Simulation summary

| crystal | space group | case | method | volume [Å³/atom] | experiment |
|---|---|---|---|---|---|
| ordered Sn₀.₅Ge₀.₅Pb₂ | P3m1, no. 156 | - | vdW-DF3-opt2 | 37 | - |
| W₂PtNi | Pmm2, no. 25 | - | r2SCAN+rVV10 | 14 | - |
| AgZnAlS3 | Cm | - | PET-OMAD-S (machine-learned potential) | 20 | - |
| Mg3GeC2N6 | C2/m | - | DFT-r2SCAN | 12 | - |
| YPdZnGa₂ | I-4m2, no. 119 | - | DFT-PBEsol | 18 | - |
| ordered ZnS₀.₅Se₀.₅ | R3m, no. 160 | - | Stillinger-Weber (force field) | 21 | - |
| BaAlAuGa2 | Imm2 | - | r2SCAN+SOC | 22 | - |
| Ti₂MoS₅Se | P3m1, no. 156 | - | DFT (LDA) | 17 | - |
| SrNb₂Ir₂ | I4/mmm, no. 139 | - | HISS | 21 | - |
| Ca2La4Sn2CN | I4/mmm | - | DFT-PBEsol | 26 | - |
| Ba₅Sb₂OTe | P4/mmm, no. 123 | - | DFT-PBEsol | 37 | - |
| VMoIr₆ | Fm-3m, no. 225 | - | DFT-PBEsol | 14 | - |
| ordered Sc₀.₂₅Ga₀.₂₅Al₀.₅N | Cmmm, no. 65 | -1% biaxial strain parallel to (100) | PET-OMat-S (machine-learned potential) | 9 | - |
| BaPd₂Sn | C2/m, no. 12 | - | DFT-r2SCAN | 26 | - |
| silicon(IV) sulfide | P3₂21, no. 154 | under an applied pressure of 3 GPa | PET-OMAD-S (machine-learned potential) | 19 | SiS2 (I-42d) at ambient pressure: volume 21.34 Å³/atom (diffraction) |
| Y₆N₃S₂O | C2/m, no. 12 | - | SevenNet-l3i5 (machine-learned potential) | 17 | - |
| ordered Mg₀.₂₅Cd₀.₇₅S₀.₅Se₀.₅ | R3m, no. 160 | - | DFT-r2SCAN | 21 | - |
| CdCuOS | P4/nmm, no. 129 | +0.75% biaxial strain parallel to (100) | DFT-PBEsol | 16 | - |
| RbCdYBr5Cl | P1 | - | DFT-r2SCAN | 37 | - |
| tetragonal hafnium dioxide | - | - | vdW-DF3-opt1 | 11 | HfO2 (P21/c): volume 11.53 Å³/atom (diffraction) |
| ordered Ge₀.₃₇₅Si₀.₆₂₅ | I-42m, no. 121 | - | SCAN+rVV10 | 21 | - |
| Cu₃SbS₄ | P-43m, no. 215 | - | TM | 19 | Cu3SbS4 (I-42m): volume 19.49 Å³/atom (diffraction) |
| Pb₂Ge₃SeTe₄ | Imm2, no. 44 | - | DFT (LDA) | 28 | - |
| La₂YAlO₆ | R-3, no. 148 | - | OFR2 | 13 | - |
| InBN₂ | P-4m2, no. 115 | - | SevenNet-l3i5+D3(BJ) (machine-learned potential) | 10 | - |
| ZrTiVO | Immm, no. 71 | - | DFT-PBEsol | 14 | - |
| MgNi₂AsP | Fmm2, no. 42 | - | optB86b-vdW | 14 | - |
| Rh2PdAl | P4/mmm | - | DFT-r2SCAN | 14 | - |
| Hf3TiN3 | R3m | - | DFT-PBEsol | 12 | - |
| CaScTeSe | R3m, no. 160 | - | DFT-PBEsol | 25 | - |
| MgCu₂GeTe₄ | I-42m, no. 121 | - | DFT-PBEsol | 28 | - |
| Y₂ZrNiCu₂Al₃ | Amm2, no. 38 | - | DFT-r2SCAN | 18 | - |